At the PBE level, monoclinic NaOH in No. 11 (remark: doubtful) shows a harmonic average of the effective mass of holes over crystal directions of 1.354 m0. At the WC level, NiO in R-3m (+2.4% biaxial strain in the (11-20) plane) shows a highest spin moment of any atom of 1.303 Bohr magnetons. Experiment gives unstrained NiO (NaCl type, rhombohedrally distorted, R-3m) an ordered moment of 1.8 μB (for Ni). According to PBE, goethite (HFeO2) in No. 62 (under biaxial strain of +1% in the (010) plane) has a harmonic average of the effective mass of holes over crystal directions of 1.497 m0, a highest spin moment of any atom of 3.674 Bohr magnetons, a strain energy per atom of 0.772 meV per atom and an average in-plane stress (tensile positive) of 1.781 GPa. Experimentally, HFeO2 (Pnma) has an ordered moment of 4.45 μB (for Fe, at 15 K, by neutron diffraction, on a powder). At the SevenNet-0 (machine-learned potential) level, CaCu5-type YCu5 shows a formation enthalpy of -0.19 eV atom⁻¹.